chromium(III) oxide chloride, two-dimensional (2D) nanosheet by PBE+U => magnetization M 1.00 Bohr magnetons per atom
rhombohedral barium metatitanate, +4.5% biaxial strain in the (0001) plane by GGA-PBEsol => lowest zone-center optical phonon frequency (negative if imaginary) 120.7 1/cm, one-third of the trace of the high-frequency dielectric tensor 5.433, long-wavelength refractive index n$_∞$ averaged over polarisation directions 2.331, birefringence n$_∥$ − n$_⊥$ relative to the optic axis -0.203 [measured: unstrained BaTiO3 (P4mm): electronic permittivity 5.8 (from n squared); unstrained BaTiO3 (phase not stated): refractive index 2.4 (single crystal, at 589 nm, described as isotropic); unstrained BaTiO3 (tetragonal, P4mm): size of the birefringence 0.055 (single crystal, at 589 nm, 298 K, optically negative, nc < na)]
LuGa2AlO6 in Cm by GGA-PBE => volume 12.2 Å³ per atom
Ba$_2$O$_6$SnTi in P4/mmm, No. 123, +1% uniaxial strain along [100] by GGA-PBE (remark: doubtful) => directionally averaged hole effective mass (harmonic mean) 1.155 m_e
Al$_4$FeHgSe$_8$ in F$\bar{4}$3m, No. 216 by r2SCAN+rVV10 => maximum local spin moment 3.421 μB
Hf$_2$O$_7$SSi$_2$ in Cm, No. 8 by r²SCAN => volume 12.1 Å³ per atom
CaCr$_3$LaO$_7$ in P2$_1$, No. 4 by PBE+U => a-axis lattice constant 5.557 Å, b-axis lattice constant 7.541 Å, c lattice constant 7.524 Å, lattice parameter β (conventional cell) 93.30 degrees
AlInN$_3$Sc in Imm2, No. 44, -1.5% uniaxial strain along [001], other dimensions held by GGA-PBEsol => average nearest-neighbor distance 2.114 Å, shortest bond length from Sc to its first coordination sphere 2.131 Å, distance from scandium to the furthest atom in its first coordination sphere 2.264 Å
Nb5MoC3N3 in P3m1 by SevenNet-l3i5 (machine-learned potential) (remark: without LO-TO splitting) => highest optical phonon frequency at Γ 774 1/cm
FeNiB2 in Pmn21, -1.2% biaxial strain in the (001) plane by GGA-PBE => distance from iron to the furthest atom in its first coordination sphere 2.154 Å, perpendicular strain ε$_⊥$ along the (001) normal 1.057 %
NiPdPtSi in Pmc2$_1$, No. 26 by GGA-PBEsol => density 11.91 g/cm³, average nearest-neighbor distance 2.348 Å, a-axis lattice constant 2.750 Å, b-axis lattice constant 7.115 Å, c lattice constant 5.536 Å, average nearest-neighbor distance at the 8-coordinate Ni site 2.511 Å
ZrCoNiSi2 in I-4m2 by SevenNet-0 (machine-learned potential) => Hill shear modulus 48.74 GPa, Young's modulus (Voigt–Reuss–Hill average) 133.5 GPa, c$_{11}$ 214.2 GPa, c$_{12}$ 131.9 GPa, c$_{13}$ 149.2 GPa, c$_{33}$ 261.6 GPa
nitrate of potash phase IV, +2% biaxial strain in the (001) plane by DFT-LDA => a-axis lattice constant 5.998 Å, b-axis lattice constant 5.368 Å, c lattice constant 8.746 Å, density 2.385 g/cm³, average nearest-neighbor distance 1.541 Å, shortest bond length from O to its first coordination sphere 1.250 Å [measured: KNO3 (oP20, Pnma): a = 5.41 Å (on the paper's own axes); unstrained KNO3 (Pnma): density 2.109 g/cm³ (specific gravity)]
FeNiPt$_2$ in P4/mmm, No. 123 by GGA-PBE => electronic density of states near the Fermi level (within about 0.2 eV) 0.819 states/eV per atom, average electron speed at the Fermi level 3.536 10⁵ m/s, spin polarization around the Fermi energy -53.83 %, maximum local spin moment 3.078 μB
rutile (titanium(IV) oxide) by GGA-PBEsol => volume 10.4 Å³ per atom [measured: volume 10.41 Å³/atom (diffraction)]
elemental gallium-I by GGA-PBEsol (remark: doubtful: the k-mesh, or the interpolation on it, may be too coarse) => volume 19.4 Å³ per atom [measured: volume 19.59 Å³/atom (diffraction)]
γ′-AlCu$_3$ by GGA-PBE => volume 12.5 Å³ per atom
OSc$_2$SeTe in R3m, No. 160 by r2SCAN+rVV10 (remark: doubtful: it includes the strain energy of another functional's geometry) => E$_f$ -2.20 eV/atom
PdPtTe$_4$ in P2$_1$/c, No. 14, -1.2% uniaxial strain along [001] by DFT-LDA => strain-induced change in total energy 0.965 meV atom⁻¹, uniaxial stress (tension positive) -1.032 GPa
CuO$_2$Sn in P4/nmm, No. 129 by DFT-LDA => volume 13.4 Å³ per atom
InSi in P6$_3$mc, No. 186 by GGA-PBE => electronic density of states near the Fermi level (within about 0.2 eV) 0.528 states/eV per atom, average electron speed at the Fermi level 6.931 10⁵ m/s
GeSi3C4 in Cm by GGA-PBEsol => volume 10.7 Å³ per atom
delta-tantalum(III) nitride by LAK => bulk modulus B$_0$ 332 GPa [measured: TaN (P-6m2): bulk modulus 369 GPa (powder, synchrotron XRD in a diamond anvil cell to 41 GPa)]
Mo$_2$P$_4$TaW in P3m1, No. 156 by PET-MAD-S 1.6 (machine-learned potential) (remark: doubtful: it relaxed to a cell whose proportions differ from the given one's by over 8%) => volume 17.1 Å³ per atom